First-principles data

Q: What does SevenNet-l3i5 (machine-learned potential) give for trigonal Mo2TiSiC4 (P3m1) (P3m1 order with 30% unlike pairs)?
A: The elastic Debye temperature is 338.7 K.

Task: estimate the PET-MAD-S 1.6 (machine-learned potential) result for SnSi3C4 (Pmm2).
Answer: elastic Debye temperature 844.8 K

Q: What does GFN1-xTB (tight binding) give for Al4P3As (Amm2)?
A: The elastic Debye temperature is 436.4 K.

Q: What does DFT-PBEsol give for wurtzite AlAs (P63mc)?
A: The elastic Debye temperature is 373.9 K.
In the lab, AlAs (cubic, F-43m) shows a Debye temperature of 417 K (300 K).

Q: What does SevenNet-0 (machine-learned potential) give for monoclinic indium gallium aluminum nitride (InGaAlN3) (Cm)?
A: The elastic Debye temperature is 546.1 K.

Task: estimate the DFT-PBE result for BaPdO2 (P4/mmm).
Answer: elastic Debye temperature 356.6 K

Task: estimate the DFT-PBEsol result for Ga3NAs2 (P3m1).
Answer: elastic Debye temperature 330.3 K

Task: estimate the DFT-PBEsol result for tetragonal ordered In0.5Ga0.5N (P-4m2).
Answer: elastic Debye temperature 466.6 K

Task: estimate the DFT-PBE result for tetragonal Nb-W compound NbW2 (I4/mmm).
Answer: elastic Debye temperature 357.6 K

Q: What does DFT-PBEsol give for Heusler AlMn2V (remark: doubtful)?
A: The elastic Debye temperature is 592.0 K.

Q: What does PBE+D3(BJ) give for tetragonal Sn2CGe (P-4m2)?
A: The elastic Debye temperature is 304.5 K.

Task: estimate the PET-OMAD-S (machine-learned potential) result for GeSi9 (Imm2).
Answer: elastic Debye temperature 522.1 K

Q: What does DFT (r2SCAN) give for trigonal aluminum gallium phosphide (AlGa2P3) (P3m1)?
A: The elastic Debye temperature is 480.6 K.

Task: estimate the DFT-PBE result for Heusler Co2MnGa (Fm-3m).
Answer: elastic Debye temperature 466.3 K
When it is measured, the Debye temperature is 360 K (L21 full Heusler, single crystal, calorimetric, specific heat).

Task: estimate the DFT-PBE result for CuPt-ordered In0.5Ga0.5Sb (remark: doubtful).
Answer: elastic Debye temperature 209.4 K

Q: What does DFT-PBEsol give for Ge9Si (I-4m2)?
A: The elastic Debye temperature is 350.0 K.

Q: What does DFT-PBE give for tetragonal lead hafnium titanium oxide (Pb2HfTiO6) (P4mm)?
A: The elastic Debye temperature is 297.5 K.

Task: estimate the DFT-PBE result for bcc Fe (Im-3m).
Answer: elastic Debye temperature 467.6 K
In the lab, it shows a Debye temperature of 470 K (α (bcc), ferromagnetic).

Task: estimate the DFT (r2SCAN) result for L12 CoNi3 (Pm-3m).
Answer: elastic Debye temperature 426.0 K

Q: What does DFT (r2SCAN) give for orthorhombic ordered Si0.5Sn0.5 (Imm2)?
A: The elastic Debye temperature is 299.4 K.

Task: estimate the PET-OMAD-S (machine-learned potential) result for monoclinic Ga5InSb2As4 (Pm).
Answer: elastic Debye temperature 261.7 K

Q: What does SevenNet-0+D3(BJ) (machine-learned potential) give for rhombohedral ordered AlP0.2As0.8 (R3m)?
A: The elastic Debye temperature is 372.4 K.

Task: estimate the DFT-PBEsol result for trigonal magnesium zinc selenide (MgZn2Se3) (P3m1).
Answer: elastic Debye temperature 255.4 K

Task: estimate the GFN1-xTB (tight binding) result for orthorhombic Al3P2As (Imm2).
Answer: elastic Debye temperature 423.8 K